Calculated properties

[r2SCAN] HfSn3S8, two-dimensional structure, +2% biaxial strain in its plane: ionization potential (IP) = 7.20 eV
[PBEsol] Cs2PdBr4 (space group P4/mmm, tetragonal) (remark: without LO-TO splitting): maximum zone-center phonon frequency (no LO-TO splitting) = 252 cm^-1
[PET-OMat-S (machine-learned potential)] chalcopyrite CuAlS2 (space group I-42d): volume per atom = 18.7 Å^3/atom; vs measured: volume 18.57 Å³/atom (diffraction)
[PBE] PdNi3 (space group C2/m, monoclinic), +1.6% uniaxial strain along [001]: magnetization M = 0.59 μB per atom; vs measured: unstrained Ni0.75Pd0.25 (alloy, Fm-3m): saturation moment per atom 0.59 μB
[PBEsol] Hf2CAl (space group Imm2, orthorhombic): E_f = -0.29 eV/atom
[r2SCAN] R8 Ge: lattice constant a = 9.888 Å, lattice constant c = 5.909 Å, crystal density = 5.785 g/cm3, mean nearest-neighbour distance = 2.465 Å; vs measured: Ge (Fd-3m): density 5.3 g/cm³ (grey-white form)
[rSCAN] NbMoN2 (space group P-3m1, trigonal): density of states within about 0.2 eV of the Fermi energy = 0.394 states/eV per atom, mean Fermi velocity ⟨vF⟩ = 6.129 10⁵ m/s
[r2SCAN+rVV10] 1T-TaS2: minimum optical phonon frequency ω_min at the Γ point (imaginary modes negative) = 221.0 cm^-1
[LDA] SnPbHf2O6 (space group Amm2, orthorhombic), +2% biaxial strain in the (010) plane: directionally averaged hole effective mass (harmonic mean) = 0.596 m_0, strain energy per atom = 7.649 meV/atom, mean in-plane normal stress in the tension-positive convention = 4.626 GPa
[PBE+D3(BJ)] GaAlBP3 (space group P63mc): volume per atom = 15.7 Å^3/atom
[TASK] SnPbSeTe (space group Pmn2_1, orthorhombic), at 6 GPa: directionally averaged hole effective mass (harmonic mean) = 0.217 m_0
[PBEsol] Cu2MnSnSe4 (space group Amm2, orthorhombic): volume per atom = 23.7 Å^3/atom
[LDA] Nb3ZrN4 (space group C2/m, monoclinic): density of states within about 0.2 eV of the Fermi energy = 0.315 states/eV per atom
[rev-vdW-DF2] Ga4AlBN6 (space group P3m1, trigonal): conduction-band effective mass = 0.26 m_0
[PBE] HfSiO4 (space group Cmmm, orthorhombic), at 6 GPa: lattice constant a = 6.323 Å, b-axis length = 6.502 Å, lattice constant c = 2.952 Å, crystal density = 7.405 g/cm3, mean nearest-neighbour distance = 1.847 Å, average distance from the Hf site to its 6 nearest neighbors = 2.051 Å; vs measured: HfSiO4 (hafnon (zircon type), I41/amd) at ambient pressure: density 6.97 g/cm³
[EAM (force field)] Pd2Co3 (space group I4/mmm): C44 = 94.49 GPa